Compound, Symmetry, Theory, Net moment [μB/atom], observed
rosiaite-type MnO6Sb2, -, DFT (PBEsol), 0.6, "saturation moment per atom = 0.5444 μB (powder, in a saturating field, 2.4 K, pulsed-field magnetisation up to 25 T)"
orthorhombic O4TaV, "Pmc2_1, orthorhombic", r2SCAN-L, 0.3, -